crystal & symmetry & theory & calculated minimum direct band gap [eV] & expt. \\
\hline
ZrO2 & C2/m & HISS+SOC & 7.065 & ZrO2 (monoclinic, P21/c): smallest direct gap 5.3 eV (electron energy loss spectroscopy) \\